DFT (PBEsol) predicts that Ti4Al3Si5 (Cm) has a calculated electronic band gap of 0.00 eV.

DFT (PBEsol) gives S_C (next to 5 Ta and 1 Ti) in Ta3TiC4 (C2/m) (S doping level: 25%) a cell parameter a of 10.79 angstrom, a unit-cell parameter b of 3.195 angstrom, a lattice parameter c of 5.637 angstrom, a mean dopant–neighbour distance over the 6 closest atoms of 2.487 angstrom and a volume change per atom of 11.08 %.

PW91 gives CsCl-type nickel monoaluminide(110) (t_film = 12.3 Å) an E_vac − EF of 4.81 eV. Experiment gives it a work function of 4.81 eV (CsCl structure (B2), (110) face, photoemission low-energy cutoff).

HSE06@PBE predicts that Si_Hf (site 1 of 2) in Hf3ZrO8 (I-42m) (1 of 6 replaced) has a calculated max. energy gap near EF of 6.143 eV and a calculated energy of the lowest unoccupied state relative to the highest occupied state of 6.143 eV.

DFT (PBEsol) predicts that TiVSi4(110) (F222) (t_film = 4.0 Å) has an E_vac − EF of 4.03 eV.

DFT-LDA gives a 2D sheet of Sb4Se3S3 an enthalpy of formation of -0.23 eV per atom.

SevenNet-0 (machine-learned potential) gives PtNiGeSi (Pmn21) (remark: without LO-TO splitting) a highest-frequency Γ mode without LO–TO splitting of 373 cm-1.

DFT-LDA gives C54 titanium disilicide(001) (t_film = 4.3 Å) a D(E) averaged from about 0.2 eV below to about 0.2 eV above EF of 0.775 states/eV per atom.

DFT (PBEsol) predicts that a slab cut parallel to the (11-20) plane of MoB2 (molybdenum diboride) (~11 Å thick, outermost Mo replaced by Nb) has an E_vac − EF of 4.84 eV.

HSE06 hybrid DFT gives a sheet of NbWSe4 (remark: doubtful: a reported test of magnetic order or of stability may not show what is said of it) a calculated electronic band gap of 0.00 eV.

PBEsol+U gives Zn_Ga (site 2 of 2) in YGa2N3 (P3m1) (1 of 8 replaced) a total spin moment per cell of 0.999 μB and a maximum atom-resolved spin moment of 0.144 μB.

HSEsol gives the (010) surface of Pb5S3Se2 (Immm) (12.2 Å film) a calculated electronic band gap of 1.74 eV.

PW91 gives Pt_Co in P2-type sodium cobalt oxide (1 of 8 replaced) (remark: doubtful: it includes the strain energy of another functional's geometry) a substitutional energy of 2.86 eV.

DFT (PBE) predicts that V_Si^{×} (site 3 of 4) in TiTaSi4 (Amm2) (supercell size: 30 atoms) has a D(E) averaged from about 0.4 eV below to about 0.4 eV above EF of 0.314 states/eV per atom.

PET-OMat-S (machine-learned potential) gives HfTaZr2Ti4Si8 (Cm) an enthalpy of formation of -0.77 eV per atom.

DFT-LDA predicts that PtNiSi2(010) (Pmc21) (t_film = 5.7 Å) has an E_vac − EF of 5.03 eV.

DFT (PBEsol) gives WMo2(110) (I4/mmm) (t_film = 11.1 Å) a surface energy σ of 3.28 J/m2.

DFT (PBE) predicts that a (110) film of MgCd (about 8 Å thick, with Ca for the outermost Cd) has a D(E) averaged from about 0.2 eV below to about 0.2 eV above EF of 0.498 states/eV per atom.

PW91 gives Pb5SSe4(110) (I4/mmm) (t_film = 9.1 Å) an electron affinity χ of 3.59 eV.

DFT (PBE) gives TaNbW2O8 (Cmm2) a D(E) averaged from about 0.4 eV below to about 0.4 eV above EF of 0.368 states/eV per atom.

DFT (PBEsol) predicts that the (001) surface of Pd2Ni3 (Immm) (13.3 Å film) has a D(E) averaged from about 0.2 eV below to about 0.2 eV above EF of 1.673 states/eV per atom, a DOS spin polarization near EF of -77.49 % and a maximum atom-resolved spin moment of 0.818 μB.

HSE03 predicts that a 2D sheet of ZrSnS4 (P2/m) (2 monolayers) has a calculated electronic band gap of 0.80 eV.

DFT (PBE) gives a (110) slab of Mn3Si (trimanganese silicide) (Fm-3m) (t_film = 8.0 Å) a surface energy σ of 2.68 J/m2.

MACE-MPA-0 (machine-learned potential) gives alpha-quartz silica(0001) (P3121) (t_film = 5.5 Å) a surface energy σ of 2.20 J/m2. Experiment gives SiO2 (quartz, P3121) a mean surface energy of 0.78 J/m² (powder).

r2SCAN meta-GGA predicts that B27 titanium monosilicide(100) (t_film = 6.5 Å) has a surface energy σ of 2.43 J/m2.

DFT (PBE) gives Na substituting for Sr in cubic SrTiO3 (Pm-3m) (1 in 8) a cell parameter a of 3.933 angstrom, a mean dopant–neighbour distance over the 12 closest atoms of 2.812 angstrom and a volume change per atom of -0.381 %.

DFT (PBE) gives In2GaAlN4 (Cm) a cell parameter a of 12.51 angstrom, a unit-cell parameter b of 3.367 angstrom and a lattice parameter c of 11.66 angstrom.

DFT (PBEsol) predicts that HfZr3(0001) (P63/mmc) (t_film = 7.6 Å) has an E_vac − EF of 4.37 eV.

DFT (PBEsol) gives TiHf2Si6 (C222) a D(E) averaged from about 0.4 eV below to about 0.4 eV above EF of 0.394 states/eV per atom.

r2SCAN+rVV10 predicts that GeBiSbTe4 (R3m) has a calculated max. energy gap near EF of 0.377 eV and a calculated energy of the lowest unoccupied state relative to the highest occupied state of 0.377 eV. Experiment gives GeBiSbTe4 (trigonal, R-3m) a band gap of 0.2 eV.

r2SCAN meta-GGA gives Na3BS3 (sodium orthothioborate) (C2/c) a cell parameter a of 11.71 angstrom, a unit-cell parameter b of 6.604 angstrom, a lattice parameter c of 8.327 angstrom, a ρ_calc of 2.052 g/cm³, a mean nearest-neighbor separation of 2.243 angstrom and a conventional unit cell angle β of 117.8 deg. Experimentally, it has a = 11.853, b = 6.664, c = 8.406 Å (on the paper's own axes).

PW91 predicts that Hf3As2S3(10-10) (P-62m) (t_film = 6.2 Å) has an IP of 3.40 eV.